DFT results

rev-vdW-DF2 predicts that orthorhombic CsCu2I3 in Cmcm, orthorhombic has a volume per atom of 34.3 Å³ per atom. When it is measured, the volume is 35.30 Å³/atom (diffraction). BEEF-vdW gives DyNiSb in F-43m a volume per atom of 21.7 Å³ per atom. In experiments on it, the volume is 20.92 Å³/atom (diffraction). rev-vdW-DF2 predicts that full-Heusler Ru2HfSn has a volume per atom of 16.4 Å³ per atom. HSE gives NaCl-type NaBr a volume per atom of 27.1 Å³ per atom. Experimentally, it has a volume of 26.65 Å³/atom (305 K, diffraction). BLYP gives C54 TiSi2 in Fddd, orthorhombic a volume per atom of 15.0 Å³ per atom. Measurements on it find a volume of 14.14 Å³/atom (diffraction). PBE+D3 predicts that bixbyite Gd2O3 has a volume per atom of 15.7 Å³ per atom. In experiments on it, the volume is 15.70 Å³/atom (diffraction). RPBE gives type-I clathrate Ba4Au3Ge20 a volume per atom of 25.2 Å³ per atom. Experiment gives Ba4Au3Ge20 (Pm-3n) a volume of 23.32 Å³/atom (diffraction). r²SCAN predicts that CsDyZnTe3 in Cmcm has a volume per atom of 36.7 Å³ per atom. Measurements on it find a volume of 35.46 Å³/atom (153 K, diffraction). PBE0 predicts that hexagonal CeNi2Al3 in P6/mmm, hexagonal has a volume per atom of 16.5 Å³ per atom. r2SCAN-L predicts that Ba2GaSe4 in P21/c has a volume per atom of 30.9 Å³ per atom. MS2 predicts that pyrite-type OsS2 in Pa-3 has a volume per atom of 14.8 Å³ per atom. In experiments on OsS2 (Pa-3), the volume is 14.79 Å³/atom (diffraction). GGA-PBE predicts that orthorhombic Rb2CuVS4 in Fddd, orthorhombic has a volume per atom of 28.0 Å³ per atom. Experimentally, it has a volume of 26.55 Å³/atom (293 K, diffraction). optB86b-vdW gives NiAs-type PtSn in P63/mmc, hexagonal a volume per atom of 20.4 Å³ per atom. In the lab, PtSn (P63/mmc) shows a volume of 19.81 Å³/atom (diffraction). r2SCAN+D4 predicts that orthorhombic CaSiN2 in Pbca, orthorhombic has a volume per atom of 12.0 Å³ per atom. Measurements on it find a volume of 12.11 Å³/atom (150 K, diffraction). optB88-vdW gives spinel-type K2Zn(CN)4 a volume per atom of 21.9 Å³ per atom. As measured, it has a volume of 22.41 Å³/atom (diffraction). r²SCAN gives Cs2Hg3I8 in Cm a volume per atom of 48.2 Å³ per atom. In experiments on Cs2Hg3I8 (Cm), the volume is 45.23 Å³/atom (294 K, diffraction). r2SCAN-L gives wurtzite-stannite Cu2MgSiS4 a volume per atom of 18.6 Å³ per atom. In experiments on it, the volume is 18.83 Å³/atom (293 K, diffraction). HSE06+D3 gives RbBO2 in R-3c a volume per atom of 15.6 Å³ per atom. In experiments on it, the volume is 16.12 Å³/atom (293 K, diffraction). HSE06+D3 predicts that B11 TiAu in P4/nmm has a volume per atom of 15.8 Å³ per atom. When TiAu (Pm-3m) is measured, the volume is 17.23 Å³/atom (diffraction). r2SCANh predicts that hexagonal Pd2Si has a volume per atom of 14.0 Å³ per atom. Experiment gives it a volume of 13.94 Å³/atom (diffraction). rev-vdW-DF2 gives tetragonal NdVO4 a volume per atom of 14.6 Å³ per atom. When it is measured, the volume is 14.39 Å³/atom (diffraction). optB86b-vdW predicts that alpha-MoSi2 in I4/mmm has a volume per atom of 13.5 Å³ per atom. In experiments on it, the volume is 13.42 Å³/atom (diffraction). revPBE+D3 gives triclinic Tl4Nb2S11 in P-1, triclinic (remark: D3 may have made this false; it relaxed far from the starting structure) a volume per atom of 27.8 Å³ per atom. When it is measured, the volume is 25.44 Å³/atom (diffraction). rVV10 predicts that cubic Na2O in Fm-3m, cubic has a volume per atom of 14.3 Å³ per atom. Measurements on it find a volume of 14.25 Å³/atom (diffraction). rVV10 gives tetragonal Hf2Au in I4/mmm, tetragonal a volume per atom of 20.9 Å³ per atom. In the lab, Hf2Au (I4/mmm) shows a volume of 20.19 Å³/atom (diffraction). r2SCANh predicts that orthorhombic KClO4 in Pnma, orthorhombic has a volume per atom of 14.9 Å³ per atom. Measurements on it find a volume of 14.80 Å³/atom (120 K, diffraction). SCAN predicts that cubic IrSn2 in Fm-3m, cubic has a volume per atom of 21.0 Å³ per atom. Measurements on it find a volume of 21.22 Å³/atom (diffraction). HSE06+D3 gives tetragonal Pb3O4 in P42/mbc, tetragonal a volume per atom of 17.9 Å³ per atom. Experiment gives it a volume of 18.20 Å³/atom (293 K, diffraction). RPBE gives cubic FeCr2O4 in Fd-3m, cubic a volume per atom of 10.9 Å³ per atom. Measurements on FeCr2O4 (Fd-3m) find a volume of 10.50 Å³/atom (diffraction). MS2 predicts that monoclinic AuSe in C2/m, monoclinic has a volume per atom of 24.0 Å³ per atom. Measurements on it find a volume of 23.02 Å³/atom (diffraction). PBE+D3 gives rhombohedral Tl3AsSe3 in R3m, rhombohedral a volume per atom of 28.6 Å³ per atom. In experiments on Tl3AsSe3 (R3m), the volume is 28.50 Å³/atom (diffraction). LDA gives orthorhombic YCu2 in Imma, orthorhombic a volume per atom of 16.5 Å³ per atom. As measured, it has a volume of 18.07 Å³/atom (diffraction).